Calculated properties

Task: estimate the SevenNet-0 (machine-learned potential) result for NaIF2 (#166).
Answer: lowest ω_opt(Γ) (< 0 if imaginary) -66.65 cm^-1

Q: What does PET-MAD-S 1.6 (machine-learned potential) give for PtK2Si2 (#164)?
A: The lowest ω_opt(Γ) (< 0 if imaginary) is 22.93 cm^-1.

Task: estimate the DFT (r2SCAN) result for ordered Sn0.5Ge0.5O2 (#119).
Answer: lowest ω_opt(Γ) (< 0 if imaginary) 151.9 cm^-1

Task: estimate the DFT-PBE result for CdHgSe2 (R3m).
Answer: lowest ω_opt(Γ) (< 0 if imaginary) 26.34 cm^-1

Q: What does PET-MAD-S 1.6 (machine-learned potential) give for ZnBeSeTe (#156)?
A: The lowest ω_opt(Γ) (< 0 if imaginary) is 66.39 cm^-1.

Q: What does optB86b-vdW give for Al2TeSe (R3m)?
A: The lowest ω_opt(Γ) (< 0 if imaginary) is 54.57 cm^-1.

Q: What does DFT (r2SCAN) give for a 2D form of MoS2 (moly disulfide) (+1.5% uniaxial strain along the shortest lattice vector)?
A: The lowest ω_opt(Γ) (< 0 if imaginary) is 280.4 cm^-1.

Task: estimate the PET-OMat-S (machine-learned potential) result for AlCuRh (#156).
Answer: lowest ω_opt(Γ) (< 0 if imaginary) 93.08 cm^-1

Q: What does DFT (LDA) give for TiS2 (P-3m1) (+2.4% uniaxial strain along [1-100], other dimensions held)?
A: The lowest ω_opt(Γ) (< 0 if imaginary) is 183.6 cm^-1.

Q: What does DFT (r2SCAN) give for ordered Sn0.25Ge0.75 (#63)?
A: The lowest ω_opt(Γ) (< 0 if imaginary) is 45.94 cm^-1.

Q: What does DFT (LDA) give for rock-salt columbium carbide (ε_biax = +1.6% in the (001) plane)?
A: The lowest ω_opt(Γ) (< 0 if imaginary) is 497.3 cm^-1.

Q: What does MACE-MPA-0 (machine-learned potential) give for GeBiSbS4 (#119)?
A: The lowest ω_opt(Γ) (< 0 if imaginary) is -165.0 cm^-1.

Q: What does GFN1-xTB (tight binding) give for ordered Ge0.375Si0.625 (#38) (ε_biax = +1% in the (100) plane)?
A: The lowest ω_opt(Γ) (< 0 if imaginary) is 68.04 cm^-1.

Task: estimate the DFT-PBE result for calcite-type scandium orthoborate (#167).
Answer: lowest ω_opt(Γ) (< 0 if imaginary) 177.0 cm^-1

Q: What does PET-OMat-S (machine-learned potential) give for Al5BP6 (#8)?
A: The lowest ω_opt(Γ) (< 0 if imaginary) is 114.3 cm^-1.

Q: What does SevenNet-0 (machine-learned potential) give for PbZrSrBaO6 (#25)?
A: The lowest ω_opt(Γ) (< 0 if imaginary) is -99.06 cm^-1.

Task: estimate the DFT (LDA) result for Hg3S2Se (P3m1).
Answer: lowest ω_opt(Γ) (< 0 if imaginary) 20.71 cm^-1

Q: What does PET-OMAD-S (machine-learned potential) give for a 2D form of BiSbTe3 (under an in-plane biaxial strain of +1.6%)?
A: The lowest ω_opt(Γ) (< 0 if imaginary) is 41.26 cm^-1.

Task: estimate the Stillinger-Weber (force field) result for ordered Cd0.4Zn0.6Se0.2Te0.8 (#160).
Answer: lowest ω_opt(Γ) (< 0 if imaginary) 31.77 cm^-1

Task: estimate the PET-OMAD-S (machine-learned potential) result for Cd6SeTe5 (#10).
Answer: lowest ω_opt(Γ) (< 0 if imaginary) 23.88 cm^-1

Task: estimate the DFT (LDA) result for ordered In0.5Al0.5N (#156).
Answer: lowest ω_opt(Γ) (< 0 if imaginary) 144.6 cm^-1

When unstrained PbI2 (P-3m1) is measured, the electronic permittivity is 7.2 (single crystal, in the basal plane, 300 K, spectroscopic ellipsometry) and the refractive index is 2.7.
Task: estimate the PBE+D3(BJ) result for 2H-plumbous iodide (#164) (-3.6% biaxial strain in (0001), no Poisson relaxation).
Answer: lowest ω_opt(Γ) (< 0 if imaginary) 68.08 cm^-1, one-third of the trace of the high-frequency dielectric tensor 6.897 and long-wavelength index of refraction (isotropic average) 2.626

Task: estimate the PET-OMAD-S (machine-learned potential) result for Ga2YN3 (#71).
Answer: lowest ω_opt(Γ) (< 0 if imaginary) -216.9 cm^-1

In the lab, unstrained CaCl2 (Pnnm) shows a refractive index of 1.52 (at 589 nm, 298 K).
Q: What does DFT-PBE give for orthorhombic CaCl2 (Pnnm) (+2.4% biaxial strain in the (010) plane, other dimensions held)?
A: The lowest ω_opt(Γ) (< 0 if imaginary) is 33.41 cm^-1, the one-third of the trace of the high-frequency dielectric tensor is 2.682 and the long-wavelength index of refraction (isotropic average) is 1.638.

Task: estimate the DFT-PBEsol result for Al2LuYO6 (#164) (-3.6% biaxial strain in (0001), no Poisson relaxation).
Answer: lowest ω_opt(Γ) (< 0 if imaginary) 98.28 cm^-1

Q: What does SevenNet-l3i5 (machine-learned potential) give for Al2O3 (aluminum(III) oxide) (#160)?
A: The lowest ω_opt(Γ) (< 0 if imaginary) is 215.7 cm^-1.

Q: What does SevenNet-l3i5 (machine-learned potential) give for GaIn2ScO6 (#146)?
A: The lowest ω_opt(Γ) (< 0 if imaginary) is 129.2 cm^-1.

Task: estimate the AM05 result for SnAg2Br4Cl2 (#139).
Answer: lowest ω_opt(Γ) (< 0 if imaginary) -96.44 cm^-1

Q: What does PET-MAD-S 1.6 (machine-learned potential) give for Ni2Ta (#139)?
A: The lowest ω_opt(Γ) (< 0 if imaginary) is 176.7 cm^-1.

Task: estimate the r²SCAN+D3(BJ)-ATM result for cubic dirubidium selenide (ε_biax = +2.4% in the (110) plane).
Answer: lowest ω_opt(Γ) (< 0 if imaginary) 74.75 cm^-1, one-third of the trace of the high-frequency dielectric tensor 3.100 and long-wavelength index of refraction (isotropic average) 1.761

Task: estimate the PET-OMat-S (machine-learned potential) result for Sn4NiCo (#166).
Answer: lowest ω_opt(Γ) (< 0 if imaginary) 70.95 cm^-1

Q: What does DFT-PBEsol give for TeO3 (R-3c) (+1.12% shear strain between [0001] and [11-20])?
A: The lowest ω_opt(Γ) (< 0 if imaginary) is 198.4 cm^-1.